Simulation summary

compound, symmetry, system, theory, remark, result, experimental value
K2NiF4-type rubidium tetrafluoromanganate(II), -, under biaxial strain of +1.5% in the (001) plane, LDA, -, highest spin magnetic moment among all atomic sites 4.782 μ_B, -
Pb2TiRuO6, "Pmm2, orthorhombic", -, AM05, "doubtful: the k-mesh, or the interpolation on it, may be too coarse", DOS within ~0.2 eV of E_F 0.394 states/eV per atom; electron spin polarization in an energy window around E_F 19.10 %, -
calcium fluoride, "Fm-3m, cubic", strained +4.5% in shear between [001] and [110], HSEsol, -, theoretical minimum direct energy gap 9.622 eV, unstrained CaF2 (Fm-3m): smallest direct gap = 12.1 eV (far-UV reflectance)
ilmenite-type MnNiO3, -, under biaxial strain of -0.8% in the (11-20) plane, PBE+U, -, net magnetic moment μ 0.20 μB/atom, "unstrained MnNiO3 (R-3): saturation moment per atom = 0.088 μB (298 K, room temperature, not ground state)"